With PET-OMat-S+D3(BJ) (machine-learned potential), we obtain for a sheet of MoSTe (P63mc) (1 layer) a formation energy of -0.48 eV/atom.
Calculations on the (001) surface plane of lautite (CuAsS) (Pnma) (10.7 Å thick) with PET-MAD-S 1.6 (machine-learned potential) yield a surface energy of 1.10 J/m2.
Calculations on diamond cubic Si (001) (H-capped slab of thickness 9.5 Å) with GGA-PBE yield an ionization energy of 5.11 eV.
Calculations on the (100) surface of RuAsN (Pmn21) (7.1 Å film) with MACE-MPA-0 (machine-learned potential) yield a surface energy of 0.58 J/m2.
Calculations on the (010) surface of Te2As2S (C2/m) (7.7 Å film) with HSE06@PBE yield a theoretical smallest direct gap of 1.349 eV.
With GGA-PBEsol, we obtain for wurtzite SiC a lattice constant a of 3.078 Å and a lattice constant c of 5.050 Å. In experiments on it, a = 3.087, c = 5.039 Å (2H).
Calculations on Sc₃Ga₂N₅ (100) (C2/m) (13.9 Å thick) with LDA yield an electron affinity of 4.08 eV.
With PBE+D3, we obtain for a 2D sheet of CdBrI (P3m1) (1L) a formation energy of -0.87 eV/atom.
Calculations on La₂OS₂ (010) (Pnma) (4.1 Å thick) with SevenNet-l3i5 (machine-learned potential) yield a surface energy of 0.57 J/m2.
With rev-vdW-DF2, we obtain for a neutral Sn interstitial in TiSnS2Se2 (P3m1) (24-atom cell) a theoretical gap between filled and empty levels of 0.000 eV.
Calculations on LuTaO₄ (P2/c) with GGA-PBE yield a theoretical smallest direct gap of 4.423 eV.
With GGA-PBEsol, we obtain for a neutral N vacancy (next to 3 Mo and 3 V) in VMo3N4 (P-3m1) (32-atom cell) a density of states within about 0.4 eV of the Fermi level of 0.475 states/eV per atom.
Calculations on BiSbTe₃ (P2/m) with PBE+D3(BJ) yield a density of 7.285 g/cm³, a mean distance to the nearest neighbour of 3.054 Å, a mean distance from Bi to its 6 nearest neighbours of 3.140 Å and a mean distance from Sb to its 6 nearest neighbours of 3.094 Å.
Calculations on a 2D sheet of beta-GaSe (P6₃/mmc) (2-layer slab) with LDA yield a theoretical band gap of 1.51 eV. When GaSe (P63/mmc) is measured, the band gap is 2.3 eV (film, 3 layers, 77 K, scanning tunnelling spectroscopy).
Calculations on a film, in (10-10) orientation, of GaAl₅N₆ (~9 Å thick ({11-20} of the parent hexagonal lattice)) with HSE yield a theoretical band gap of 4.09 eV.
Calculations on the (10-10) surface of InGaS3 (R32) (3.7 Å film) with PET-MAD-S 1.6 (machine-learned potential) yield a surface energy of 0.07 J/m2.
With GGA-PBE, we obtain for cubic SrF₂ (311) (Fm-3m) (10.6 Å thick) a mean distance to the nearest neighbour of 2.387 Å, a distance between the film's outermost nuclei of 9.539 Å and a shortest distance between two atoms of 2.270 Å.
Calculations on Zr₃Ti₃V₂C₄N₄ (P2/m) with MACE-MPA-0 (machine-learned potential) yield a bulk modulus of 259 GPa.
Calculations on S-site Cl (Cl_{S}) (site 3 of 3) in TaWS₃Te (P3m1) (x_Cl = 8.33%) with r2SCAN+rVV10 yield a density of states within about 0.4 eV of the Fermi level of 0.285 states/eV per atom.
Calculations on YTh₃ (111) (Pm-3m) (8.6 Å thick) with r²SCAN yield a surface energy of 1.05 J/m2.
Calculations on the (001) surface of rutile SnO2 (P42/mnm) (9.7 Å film) with revPBE+D3(BJ) yield a theoretical smallest direct gap of 0.410 eV. Experiment gives bulk SnO2 (rutile, P42/mnm) a band gap of 3.7 eV.
Calculations on Hf3Sb (P63/mmc) with LDA yield a density of states within about 0.4 eV of the Fermi level of 0.999 states/eV per atom.
With GGA-PBEsol, we obtain for Al substituting for Ni (site 2 of 5) in Fe3CoNi8 (Pmmm) (6.25% Al) a density of states within about 0.4 eV of the Fermi level of 0.872 states/eV per atom, a spin polarisation near the Fermi level of -53.61 %, a net spin moment of the cell of 28.15 μB and a largest spin moment on one atom of 2.834 μB.
With LDA, we obtain for a neutral Al-site vacancy (V_{Al}) in In₂AlAs₂Sb (Imm2) (30-atom supercell) (remark: doubtful: the moment doesn't fit the electron count, so bands are partly filled on this k-mesh) a net spin moment of the cell of 0.886 μB and a largest spin moment on one atom of 0.176 μB.